Within SCAN, BaCaNI in Pmm2 is found to have a cell volume per atom of 33.6 Å³ per atom.
Within PET-MAD-S 1.6 (machine-learned potential), Ti4NbN5 in R-3m (-0.75% uniaxial strain along [11-20]) is found to have a cell volume per atom of 9.7 Å³ per atom.
Within r²SCAN, MoNiSi in F-43m is found to have a cell volume per atom of 14.5 Å³ per atom.
Within PET-OMAD-S (machine-learned potential), HfZr2Nb2N5 in R3m (4 GPa) is found to have a cell volume per atom of 11.0 Å³ per atom.
WMoTe4 in P-6m2 was studied in PBE+D3(BJ), where its cell volume per atom equals 24.2 Å³ per atom.
Within GFN1-xTB (tight binding), Ga5AlP6 in Cm (-1% strain applied along the [010] axis) is found to have a cell volume per atom of 22.2 Å³ per atom.
Within SevenNet-0 (machine-learned potential), Sc3Al2N5 in R-3m ((11-20) in-plane biaxial strain of +1%) is found to have a cell volume per atom of 10.4 Å³ per atom.
Experimentally, unstrained Ba2Bi2O2Se3 (P21/c) has a volume of 26.45 Å³/atom (295 K, diffraction). Ba2Bi2O2Se3 in C2/m (-1.5% strain applied along the [010] axis) was studied in PET-MAD-S 1.6 (machine-learned potential), where its cell volume per atom equals 26.8 Å³ per atom.